{"formula": "MgIn2Se4", "sg": "I-42m", "xc": "HSE06", "calculated smallest direct gap [eV]": 1.997}
{"formula": "GaBNP", "sg": "P3m1", "case": "-4.5% biaxial strain in the (10-10) plane, other dimensions held", "xc": "GGA-PBEsol", "calculated smallest direct gap [eV]": 0.537}
{"formula": "Cd8S3Se5", "sg": "R3m, #160", "xc": "r²SCAN", "calculated smallest direct gap [eV]": 1.070}
{"formula": "wurtzite MgSe", "sg": "P63mc, #186", "case": "-2.4% biaxial strain in the (10-10) plane", "xc": "GW (G₀W₀@r²SCAN)", "calculated smallest direct gap [eV]": 4.503, "observed": "unstrained MgSe (zinc blende, F-43m): band gap = 4.05 eV (300 K)"}
{"formula": "BaCaMgTe3", "sg": "Cmcm, #63", "case": "+3% biaxial strain in the (100) plane", "xc": "GLLB-SC", "calculated smallest direct gap [eV]": 3.414}
{"formula": "Sb2S2Te", "sg": "R-3m, #166", "case": "-1.5% biaxial strain in the (0001) plane", "xc": "LDA", "calculated smallest direct gap [eV]": 0.826}
{"formula": "zinc blende GaN", "sg": "F-43m, #216", "case": "-1.2% biaxial strain in the (110) plane", "xc": "HSE12s", "calculated smallest direct gap [eV]": 3.293, "observed": "unstrained GaN (zincblende, F-43m): band gap = 3.3 eV (0 K, direct)"}
{"formula": "Ag2CdSnS2Se2", "sg": "Fmm2, #42", "xc": "r²SCANh", "calculated smallest direct gap [eV]": 0.920}
{"formula": "CsNaSeF6", "sg": "P312, #149", "case": "+1% biaxial strain in the (0001) plane", "xc": "DD-r²SCANH", "calculated smallest direct gap [eV]": 8.653}
{"formula": "SrCa2O3", "sg": "P-3m1, #164", "case": "at 3 GPa", "xc": "LDA", "calculated smallest direct gap [eV]": 3.441}
{"formula": "Ga3AlAs2Sb2", "sg": "Pmm2, #25", "case": "+0.8% biaxial strain in the (100) plane", "xc": "HSE06", "calculated smallest direct gap [eV]": 0.694, "energy relative to the unstrained cell [meV/atom]": 1.396, "mean in-plane stress, positive in tension [GPa]": 1.069}
{"formula": "TaNO", "sg": "C2/m", "xc": "DD-r²SCANH", "calculated smallest direct gap [eV]": 3.873, "observed": "smallest direct gap = 2.59 eV (powder, optical)"}
{"formula": "K2NiF4-type Ca2SiO4", "sg": "I4/mmm, #139", "case": "+2% biaxial strain in the (100) plane", "xc": "ωB97X", "calculated smallest direct gap [eV]": 12.15}
{"formula": "MgZnSeTe", "sg": "R3m, #160", "xc": "GLLB-SC", "calculated smallest direct gap [eV]": 2.796}
{"formula": "SnZnS2", "sg": "R3m, #160", "xc": "LDA", "calculated smallest direct gap [eV]": 0.927}
{"formula": "Mg3ZnO4", "sg": "P-6m2, #187", "xc": "HSE06", "calculated smallest direct gap [eV]": 4.524}